Computed values

According to r²SCAN+D3(BJ), TiMo2S2Se4 (P3m1) (uniaxial strain ε = -2% along [1-100]) has a volume of 20 Å³/atom.

According to r2SCAN, W2MnPd9 (P4/mmm) has a volume of 15 Å³/atom.

According to PET-OMat-S (machine-learned potential), CdY2Cu2 (P4/mbm) has a volume of 21 Å³/atom.

At the PBEsol level, Tl4Se5Te (I4/m) shows a volume of 27 Å³/atom.

According to r²SCAN+D3(BJ), C2H2N6O4 (P21/c) (pressurized to 1.5 GPa) has a volume of 10 Å³/atom. When C2H2N6O4 (P21/c) at ambient pressure is measured, the volume is 11.47 Å³/atom (293 K, diffraction).

According to PBEsol, La4RuNi3 (Pmm2) has a volume of 22 Å³/atom.

At the SOGGA level, CaGeBr6 (Fm-3m) shows a volume of 38 Å³/atom.

At the r2SCAN level, MgAg2TiSe4 (I-4) shows a volume of 26 Å³/atom.

According to PET-MAD-S 1.6 (machine-learned potential), 4H-germanium (P63/mmc) (uniaxial strain ε = +2% along [0001]) has a volume of 23 Å³/atom. Measurements on unstrained Ge (Fd-3m) find a volume of 22.63 Å³/atom (298 K, diffraction).

At the rigid-ion Morse (force field) level, Sn3SiO8 (I-42m) shows a volume of 11 Å³/atom.

According to PBEsol, URh2Sn2 (I4/mmm) (remark: not the ground state) has a volume of 20 Å³/atom.

According to vdW-DF, methane (I-43m) (pressurized to 1 GPa) has a volume of 9 Å³/atom.